{"compound": "Ca2AgGa", "space_group": "P4/mmm, no. 123", "method": "r²SCAN", "remark": "doubtful", "average vF [10⁵ m/s]": 5.911}
{"compound": "Zn3N2", "space_group": "C2/m", "method": "GGA-PBEsol", "cell volume per atom [Å^3/atom]": 11}
{"compound": "CoNi3Cu2", "space_group": "P2/m, no. 10", "method": "MS-B86bl", "density of electronic states g(E) within roughly 0.2 eV on either side of the Fermi level [states/eV per atom]": 0.776, "spin polarization P close to the Fermi level [%]": -55.55, "maximum site-projected spin moment [μB]": 1.966}
{"compound": "Ir5Tl", "space_group": "Cmmm, no. 65", "system": "on the lattice of Pt5Tl", "method": "HSE06", "remark": "without LO-TO splitting", "top zone-centre optical mode [cm-1]": 174}
{"compound": "NaSnAs", "space_group": "P6_3mc, no. 186", "method": "MN15", "theoretical bandgap [eV]": 1.7, "observed": "band gap 0.65 eV (powder, diffuse reflectance)"}
{"compound": "Cs2CaCl2I2", "space_group": "I4/mmm", "method": "GGA-PBEsol", "average ε∞": 3.118, "isotropically averaged refractive index n(λ → ∞)": 1.766, "birefringence Δn (ne − no)": 0.024}
{"compound": "HfZn3", "space_group": "Pm-3m, no. 221", "system": "on the lattice of NbZn3", "method": "PET-OMAD-S (machine-learned potential)", "incompressibility [GPa]": 118}
{"compound": "Al4SeS5", "space_group": "P1, no. 1", "method": "PBE0", "Hill-averaged shear modulus GH [GPa]": 23.93, "aggregate Young's modulus Y (VRH) [GPa]": 57.53, "maximum zone-centre phonon frequency ω_max of the modelled cell [cm-1]": 509.6, "ΔE_mix vs. Cc Al2Se3 and Cc Al2S3 [meV per atom]": 1.254, "Poisson's ratio (Voigt–Reuss–Hill average)": 0.202, "speed of sound (longitudinal, polycrystalline) [km/s]": 5.026}
{"compound": "Cs2Pd3Se4", "space_group": "Fmmm, no. 69", "method": "rMS-RPBEl", "remark": "doubtful: it relaxed to a cell whose proportions differ from the given one's by over 8%", "formation energy [eV/atom]": -0.8}
{"compound": "ScIn2AlN4", "space_group": "R3m, no. 160", "system": "-1% biaxial strain in the (0001) plane", "method": "PBEsol on HSE06 bands + spin-orbit coupling", "orientation-averaged electron mobility at 300 K [cm² V⁻¹ s⁻¹]": 302.1, "directionally averaged electron mobility in the plane of the applied strain at T = 300 K [cm² V⁻¹ s⁻¹]": 301.6, "cross-plane electron mobility (normal to the strained plane, 300 K) [cm² V⁻¹ s⁻¹]": 303.0, "hole mobility μh at 300 K (averaged over directions) [cm² V⁻¹ s⁻¹]": 43.17, "mean μp within the strained plane at T = 300 K [cm² V⁻¹ s⁻¹]": 51.81, "mobility of holes along the normal to the strained plane at T = 300 K [cm² V⁻¹ s⁻¹]": 25.89}
{"compound": "IrRu3", "space_group": "Pm-3m, no. 221", "method": "r2SCAN+rVV10", "formation energy [eV/atom]": 0.0}
{"compound": "Ti6Ga2N", "space_group": "P-3m1, no. 164", "method": "r²SCAN", "formation energy [eV/atom]": -0.8}
{"compound": "Na2LiInI4", "space_group": "I4/mmm, no. 139", "method": "HSE06", "wavenumber of the lowest-lying optical phonon at the Brillouin zone centre (negative if imaginary) [cm-1]": -118.4}
{"compound": "Ba2Sb", "space_group": "Fm-3m", "method": "r2SCAN+D3(BJ)", "density of electronic states g(E) within roughly 0.2 eV on either side of the Fermi level [states/eV per atom]": 0.669, "average vF [10⁵ m/s]": 3.843, "ħω_p (directional average) [eV]": 2.481, "direction-averaged ρλ [10⁻¹⁶ Ω m²]": 35.42}
{"compound": "Mg4ZnCdO6", "space_group": "C2/m, no. 12", "method": "GGA-PBEsol", "speed of sound (longitudinal, polycrystalline) [km/s]": 7.262, "transverse sound velocity vt of the polycrystalline aggregate [km/s]": 4.063, "ΘD (elastic) [K]": 624.0}
{"compound": "PtNi2Si4", "space_group": "R-3m, no. 166", "system": "at 9 GPa", "method": "r²SCAN", "remark": "without LO-TO splitting", "top zone-centre optical mode [cm-1]": 418}
{"compound": "WCu2Ag", "space_group": "P4/mmm, no. 123", "method": "PET-MAD-S 1.6 (machine-learned potential)", "remark": "without LO-TO splitting", "top zone-centre optical mode [cm-1]": 225}
{"compound": "NbMoCuAl5", "space_group": "Pmm2, no. 25", "method": "MACE-MPA-0 (machine-learned potential)", "formation energy [eV/atom]": -0.3}
{"compound": "TaNb3B3C", "space_group": "Cm, no. 8", "method": "WC", "remark": "doubtful: it includes the strain energy of another functional's geometry", "formation energy [eV/atom]": -0.6}
{"compound": "LaPt4Zn2", "space_group": "I4/mmm, no. 139", "system": "on the lattice of LaNi4Zn2", "method": "r2SCAN+rVV10", "density of electronic states g(E) within roughly 0.2 eV on either side of the Fermi level [states/eV per atom]": 0.411}
{"compound": "Ti5Al", "space_group": "Cmmm", "method": "GGA-PBEsol", "theoretical bandgap [eV]": 0.0}
{"compound": "In3Pt2", "space_group": "C2/m", "method": "HSEsol", "density of electronic states g(E) within roughly 0.4 eV on either side of the Fermi level [states/eV per atom]": 0.188}
{"compound": "MgAl2Se4", "space_group": "I-42m, no. 121", "method": "PET-OMAD-S (machine-learned potential)", "remark": "without LO-TO splitting", "top zone-centre optical mode [cm-1]": 406}
{"compound": "KRbH2F4", "space_group": "I422, no. 97", "method": "GGA-PBEsol", "static dielectric constant": 7}